{"compound": "MgGeN2", "space_group": "R-3m", "method": "DFT (PBE)", "remark": "without LO-TO splitting", "top zone-centre optical mode [1/cm]": 652}
{"compound": "Ni₄N", "space_group": "P-43m", "system": "constrained to the Mn₄N lattice", "method": "LAK", "average DOS within approximately ±0.2 eV of the Fermi level [states/eV per atom]": 0.821}
{"compound": "TaZr₂HfO₈", "space_group": "P-4m2", "system": "under biaxial strain of -1% in the (100) plane", "method": "DFT (PBEsol)", "unit-cell parameter c [Å]": 10.10, "ρ_calc [g cm⁻³]": 8.679, "mean distance to the closest neighbouring atom [Å]": 2.067, "minimum first-shell coordination distance d_min of Zr [Å]": 2.069, "longest Zr–X distance (X = first-shell neighbor) [Å]": 2.341, "out-of-plane strain normal to (100) [%]": 0.786}
{"compound": "hexagonal close-packed Ru", "system": "under biaxial strain of -2.4% in the (10-10) plane", "method": "PET-OMat-S (machine-learned potential)", "remark": "without LO-TO splitting", "top zone-centre optical mode [1/cm]": 285}
{"compound": "CuInOTe", "space_group": "Pmm2", "method": "DFT (PBE)", "remark": "without LO-TO splitting", "top zone-centre optical mode [1/cm]": 399}
{"compound": "SnGeSi₁₄", "space_group": "P-42m", "method": "DFT (PBEsol)", "remark": "doubtful: the gap is so narrow that the bands may be inverted", "electron effective mass [m_e]": 0.26}
{"compound": "L10 FePt", "method": "optB86b-vdW", "remark": "not the ground state", "calculated band gap [eV]": 0.00}
{"compound": "GaReCo₂", "space_group": "Fm-3m", "method": "MS2", "average DOS within approximately ±0.2 eV of the Fermi level [states/eV per atom]": 0.402, "average band velocity magnitude at EF [10⁵ m/s]": 2.844, "spin polarisation near the Fermi level [%]": 61.43, "largest local magnetic moment (spin contribution) [μ_B]": 1.401}
{"compound": "1T-PtTe₂", "expt.": "volume = 24.43 Å³/atom (diffraction)", "method": "rev-vdW-DF2", "cell volume per atom [Å^3/atom]": 25.1}
{"compound": "NbInS₄", "space_group": "R-3m", "method": "DFT-LDA", "cell volume per atom [Å^3/atom]": 19.4}
{"compound": "InSb-I", "expt.": "band gap = 0.17 eV (298 K, direct)", "method": "DFT (r2SCAN)", "remark": "doubtful: the gap is so narrow that the bands may be crossed or inverted", "calculated direct gap Eg,dir [eV]": 0.025}
{"compound": "Cu₃MoTi₂", "space_group": "P3m1", "system": "under 15 GPa", "method": "DFT (PBEsol)", "length of lattice vector a [Å]": 2.580, "unit-cell parameter c [Å]": 13.12, "ρ_calc [g cm⁻³]": 8.390, "mean distance to the closest neighbouring atom [Å]": 2.545, "avg. NN distance at the Mo site (12 neighbors) [Å]": 2.661}